[RPBE] tetragonal SrCaPbTiO₆ in I4̄ (remark: doubtful: it includes the strain energy of another functional's geometry): formation energy = -2.16 eV/atom
[PBE+D3(BJ)] NbW2MoS8 in Cm: formation energy = -1.01 eV/atom
[PBE] orthorhombic Fe₂CoCu in Pmmm: formation energy = 0.09 eV/atom
[PET-OMAD-S+D3(BJ) (machine-learned potential)] tetragonal HfZr₃Si₄Se₄ in I4mm: formation energy = -1.24 eV/atom
[LDA] hexagonal Cs₃AgO in P6₃/mmc: formation energy = -0.66 eV/atom
[SevenNet-0 (machine-learned potential)] tetragonal NaLaHfSnO₆ in I4̄: formation energy = -2.72 eV/atom
[rev-vdW-DF2] tetragonal TiTaRu₂ in P4/mmm (remark: doubtful: it includes the strain energy of another functional's geometry): formation energy = -0.53 eV/atom
[PBE+D3(BJ)] hexagonal InGaS₂ in P6₃mc, sheet, 1 monolayer: formation energy = -0.57 eV/atom
[PBEsol] orthorhombic Au₂O₃ in Fdd2 (remark: doubtful): formation energy = -0.01 eV/atom; vs observed: formation enthalpy = -13 kJ/mol, or -0.02695 eV/atom (powder, differential scanning calorimetry of thermal decomposition)
[MACE-MPA-0 (machine-learned potential)] rhombohedral Sn₂SO₃ in R3̄m: formation energy = -1.28 eV/atom
[PET-OMat-S (machine-learned potential)] Si3GeC2 in Cc: formation energy = 0.11 eV/atom
[r2SCAN] orthorhombic W₂Se₃Te in Pmc2₁ (remark: doubtful: it includes the strain energy of another functional's geometry): formation energy = -0.46 eV/atom
[r2SCAN] monoclinic Ta₃CN₂ in Cm: formation energy = -1.01 eV/atom
[optB86b-vdW] monoclinic Ta₂Nb₄CN₂ in C2 (remark: doubtful: it includes the strain energy of another functional's geometry): formation energy = -0.94 eV/atom
[MACE-MPA-0 (machine-learned potential)] rhombohedral YLuAl₂O₆ in R3: formation energy = -3.31 eV/atom
[PBE+D3(BJ)] Sn5S9Se in Cm: formation energy = -0.51 eV/atom
[optB86b-vdW] tetragonal LaPd₂As₂ in I4/mmm (remark: doubtful: it includes the strain energy of another functional's geometry): formation energy = -0.90 eV/atom
[PBE] monoclinic In₂GaAl₂PAs₄ in Cm: formation energy = -0.35 eV/atom
[r2SCAN] monoclinic HfTa₂NbC₄ in C2/m: formation energy = -0.85 eV/atom
[r2SCAN] monoclinic Ge₂Sc₂SeTe₄ in Cm: formation energy = -0.83 eV/atom
[MACE-MPA-0+D3(BJ) (machine-learned potential)] rhombohedral Sc₂Te₃ in R3̄m, sheet, 1 monolayer: formation energy = -1.10 eV/atom
[r2SCAN] orthorhombic Ti₂Ni₂GeSi in Pmn2₁ (remark: doubtful: it includes the strain energy of another functional's geometry): formation energy = -0.78 eV/atom
[r2SCAN] alpha-GaN (remark: doubtful: it includes the strain energy of another functional's geometry): formation energy = -0.61 eV/atom; vs observed: formation enthalpy = -130 kJ/mol (a quantity whose measured values have been debated)
[rev-vdW-DF2] 2H-VS2 in P63/mmc (remark: doubtful: it includes the strain energy of another functional's geometry): formation energy = -1.03 eV/atom